A-type Y2O3 (space group P-3m1), (0001) surface, 17.7 Å film by HSE06@PBE => calculated minimum vertical band gap 5.814 eV [measured: bulk Y2O3 (Ia-3): band gap = 5.6 eV (approximate)]
Mg1 O2 Zn1 (space group P3m1), (11-20) surface plane, 8.2 Å thick film by PBE0@PBE => calculated minimum vertical band gap 4.670 eV [measured: Mg1 O2 Zn1 (alloy, P63mc): band gap = 4.5 eV (film)]